Computed values

SrPtSnSiGe (space group P4mm), SL with (m, n) = (1, 1); HSE06; calculated E_g: 0.00 eV
Hf2Au2InGa (space group R3m), SL with (m, n) = (1, 1); HLE16; calculated E_g: 0.46 eV
Ag2InGaO4 (space group P2/c), SL with (m, n) = (2, 2); HSE06; calculated E_g: 1.77 eV
Fe3Co3Pt2 (space group P21/m), 2 + 2 superlattice; WC; calculated E_g: 0.00 eV
L12 TiIr3; revTPSS; calculated E_g: 0.00 eV
LiNbRuPb (space group F-43m); HSE06; calculated E_g: 1.13 eV
Sr2H2O2ClBr (space group P3m1); PBEsol; calculated E_g: 4.43 eV
Rh3Pt (space group I4/mmm); HSE06; calculated E_g: 0.00 eV
GaAlSeS, sheet, two layers, parallel, Se over S; LDA; calculated E_g: 1.52 eV
ZrTiGe2O8 (space group P2/c), SL with (m, n) = (2, 2); MS2; calculated E_g: 3.25 eV
Zr2Mn2GaGeC2 (space group P3m1), SL with (m, n) = (2, 2); r2SCAN; calculated E_g: 0.00 eV
ZrSn (space group Cmcm); SG4; calculated E_g: 0.00 eV
cubic TiS2; HSE06; calculated E_g: 0.25 eV [experiment: TiS2 (CdI2 type, P-3m1): band gap 0.3 eV (single crystal)]
Sc2SeSF2 (space group P4mm), SL with (m, n) = (1, 1); mBJ; calculated E_g: 1.39 eV
HfFeIr2Co2Al2 (space group P-4m2); HSEsol; calculated E_g: 0.00 eV
Cs2Zn2AsP (space group P-6m2), SL with (m, n) = (1, 1); HSE06; calculated E_g: 1.00 eV
MnCoZn2 (space group P4/mmm); HSEsol; calculated E_g: 0.00 eV
In2O, ultrathin sheet, two monolayers in the same orientation, indium above oxygen; r2SCAN+D4; calculated E_g: 0.00 eV
CaCdO2 (space group P4/mmm), SL with (m, n) = (3, 3); GW (G₀W₀@r2SCAN); calculated E_g: 2.07 eV [experiment: Cd0.5Ca0.5O (alloy, Fm-3m): optical gap 2.83 eV]
CoNiPt2 (space group Pmmm), SL with (m, n) = (2, 2); PBEsol+SOC; calculated E_g: 0.00 eV
Ba4Pt2CuAu (space group R3m), 1 + 1 superlattice; r2SCAN+SOC; calculated E_g: 0.00 eV
Cd4CoCu3 (space group P4/mmm); r2SCAN-L; calculated E_g: 0.00 eV
1T-NbTe2; PBEsol+DMFT; calculated E_g: 0.00 eV [experiment: NbTe2 (C2/m): band gap 0 eV (a metal, no gap)]
VWB4 (space group Pmmm), SL with (m, n) = (1, 1); PBEsol; calculated E_g: 0.00 eV
Cr3Si-type Mo3Si; HSE06; calculated E_g: 0.00 eV [experiment: band gap 0 eV (a metal, no gap)]
Y2Ag2SiGe (space group P-6m2), SL with (m, n) = (1, 1); HSE06; calculated E_g: 0.00 eV
SbNbO4 (space group Cmc21); M06; calculated E_g: 4.00 eV [experiment: SbNbO4 (Pna21): band gap 3.12 eV (powder)]
ZrSnS2TeSe (space group Pm), SL with (m, n) = (1, 1); HISS+SOC; calculated E_g: 0.00 eV
Ti4Ni3Pt3 (space group Amm2), SL with (m, n) = (1, 1); PBEsol; calculated E_g: 0.00 eV
TiCl2Br2 (space group P2/c); SCAN0; calculated E_g: 4.05 eV
Pt2NiGa (space group I4/mmm); HSE03; calculated E_g: 0.00 eV
PdAu (space group Fd-3m), SL with (m, n) = (2, 2); LDA; calculated E_g: 0.00 eV